DFT results

According to PBEsol, Hf<sub>3</sub>Nb<sub>3</sub>Pt<sub>2</sub> (Pmm2, orthorhombic) (uniaxial strain ∥ [010]: -1.5%) has a calculated band gap of 0.0 eV. At the TASK level, Pd<sub>2</sub>Ti (I4/mmm, tetragonal) (uniaxial strain ∥ [100]: +1.5%) shows a calculated band gap of 0.0 eV. According to r2SCAN+D3(BJ)-ATM, Ta2V3W (R-3m) has a calculated band gap of 0.0 eV. At the r2SCAN+D3(BJ) level, STe<sub>5</sub>Ti<sub>3</sub> (P3m1, trigonal) (in the unit cell of Hf<sub>3</sub>STe<sub>5</sub>) shows a calculated band gap of 0.0 eV. At the HSEsol level, Ba<sub>2</sub>BiO<sub>6</sub>Sc (R-3, rhombohedral) (in the unit cell of Pb<sub>2</sub>ScBiO<sub>6</sub>) shows a calculated band gap of 3.9 eV. At the HSE06 level, AgCNS (C2/c) shows a calculated band gap of 3.5 eV. As measured, AgCNS (C2/c) has a band gap of 3.4 eV (powder, nanostructure, diffuse reflectance). According to SCAN, Ge5C3 (P-43m) has a calculated band gap of 0.0 eV. According to HSE06, Ca<sub>2</sub>RuO<sub>4</sub> (dicalcium ruthenate) (Cmce, orthorhombic) (P = 8 GPa) has a calculated band gap of 0.0 eV. At the HSE06 level, GeO<sub>8</sub>SiTi<sub>2</sub> (I-4, tetragonal) shows a calculated band gap of 4.2 eV. According to TPSSh, FePtSb<sub>6</sub> (C2/m, monoclinic) has a calculated band gap of 0.4 eV. According to PBEsol, AlSTe (P2<sub>1</sub>/c, monoclinic) has a calculated band gap of 0.0 eV. At the DD-r2SCANH level, BeSeTeZn (P3m1, trigonal) shows a calculated band gap of 2.3 eV. According to HSE06, Sr<sub>2</sub>PbO<sub>4</sub> (strontium orthoplumbate) (Cmce, orthorhombic) has a calculated band gap of 2.6 eV. As measured, Sr2PbO4 (orthorhombic Pbam) has a band gap of 1.75 eV (powder, 300 K, UV-Vis diffuse reflectance). According to r2SCAN0, KTaN2 (Fd-3m) has a calculated band gap of 3.3 eV. Measurements on KTaN2 (Pbca) find a band gap of 2.5 eV (powder, diffuse reflectance). At the vdW-DF-C09 level, ClLuSe (Pmmn, orthorhombic) shows a calculated band gap of 2.0 eV. At the HSE06 level, KLaSeTe (R3m, rhombohedral) shows a calculated band gap of 2.4 eV. According to PBEsol+DMFT, Bi<sub>3</sub>Cd<sub>2</sub>MnS<sub>6</sub> (C2/m, monoclinic) (remark: not the ground state) has a calculated band gap of 0.0 eV. At the HSE06 level, CaIrPtSn<sub>4</sub>Sr (Amm2, orthorhombic) shows a calculated band gap of 0.0 eV. At the HSE06 level, Ag<sub>2</sub>InSbTe<sub>4</sub> (C2, monoclinic) (in the unit cell of Ag<sub>2</sub>SbGaTe<sub>4</sub>) shows a calculated band gap of 0.9 eV. According to r2SCAN, N<sub>4</sub>Pb<sub>2</sub>TiZr (P4mm, tetragonal) has a calculated band gap of 0.7 eV. At the B1WC level, Mg2ZnCdO4 (C2/m) shows a calculated band gap of 3.3 eV. At the HISS level, Cu3Au-type InNi<sub>3</sub> (sheared by +5.4% between the [110] and [001] axes) shows a calculated band gap of 0.0 eV. Experimentally, unstrained InNi3 (P63/mmc) has a band gap of 0 eV (a metal, no gap). According to HSE06, delafossite copper indium oxide (sheared by +1.5% between the [1-100] and [11-20] axes) has a calculated band gap of 1.7 eV. According to r2SCAN+rVV10, SnSe (tin selenide) (P6<sub>3</sub>mc, hexagonal) has a calculated band gap of 0.2 eV. In the lab, SnSe (orthorhombic Pnma layered) shows a band gap of 0.83 eV (295 K, near-infrared absorption spectroscopy).